Simulation summary

MACE-MPA-0 (machine-learned potential) predicts that cubic SnZnAuRu in F-43m, No. 216 has a volume of 16.6 Å³/atom.
r2SCAN+D4 gives AgHg2AlS4 in I-42m a volume of 23.3 Å³/atom.
PBEsol gives rhombohedral SnMgTe2 in R-3m, No. 166 (at a pressure of 2 GPa) a volume of 27.5 Å³/atom.
PET-OMAD-S (machine-learned potential) predicts that orthorhombic In3ZnAg4La2 in Amm2, No. 38 has a volume of 23.1 Å³/atom.
r2SCAN predicts that monoclinic Mg5S3Se2 in Cm, No. 8 (-1.2% biaxial strain parallel to (001)) has a volume of 23.8 Å³/atom.
AM05 gives rhombohedral AlGa3N4 in R3m, No. 160 a volume of 11.1 Å³/atom.
SevenNet-0 (machine-learned potential) predicts that tetragonal AgZr2Lu2 in I4/mmm, No. 139 (remark: doubtful: it relaxed to a cell whose proportions differ from the given one's by over 8%) has a volume of 24.8 Å³/atom.
HSE06 predicts that tetragonal Ga2Cu2Zr in I4/mmm, No. 139 has a volume of 15.6 Å³/atom.
r2SCAN predicts that rhombohedral ScKSeTe in R3m, No. 160 has a volume of 29.3 Å³/atom.
PBEsol gives tetragonal SnPtPd2 in P4/mmm, No. 123 a volume of 15.8 Å³/atom.
PBEsol predicts that trigonal Al5GaN4P2 in P3m1, No. 156 (at a pressure of 1.5 GPa) has a volume of 13.2 Å³/atom.
optPBE-vdW gives monoclinic GaCu2Mg in C2/m, No. 12 a volume of 14.7 Å³/atom.
HSE06 predicts that NaLiO2 in P-6m2 has a volume of 11.1 Å³/atom.
r2SCAN+rVV10 predicts that HfTiS4 in P-3m1 has a volume of 20.8 Å³/atom.
HSE06+D3(BJ) gives trigonal ZrNb4S9Te in P3m1, No. 156 a volume of 19.1 Å³/atom.
GFN1-xTB (tight binding) gives GeC in R3m a volume of 12.4 Å³/atom.
r2SCAN gives InSnF5 in Immm (+1.5% biaxial strain in the (001) plane) a volume of 21.1 Å³/atom.
r2SCAN predicts that tetragonal GaAgMg2Te4 in I-42m, No. 121 (+3% strain applied along the [001] axis) has a volume of 32.5 Å³/atom.
PET-OMat-S (machine-learned potential) predicts that tetragonal Mg2SeS in P4/mmm, No. 123 (superlattice period 3 + 3) has a volume of 19.4 Å³/atom.
PBEsol gives monoclinic LuYSi2O7 in C2, No. 5 a volume of 12.7 Å³/atom.
r2SCAN predicts that trigonal rubidium tellurite in P321, No. 150 has a volume of 23.0 Å³/atom. Experiment gives Rb2TeO3 (C2/m) a volume of 22.73 Å³/atom (diffraction).
EAM (force field) gives Ta2PtAl3 in R-3m (remark: doubtful: it relaxed to a cell whose proportions differ from the given one's by over 8%) a volume of 16.9 Å³/atom.
MS1 gives HfS in F-43m a volume of 22.5 Å³/atom.
r2SCAN predicts that monoclinic Mg4S2SeTe in C2/m, No. 12 has a volume of 20.5 Å³/atom.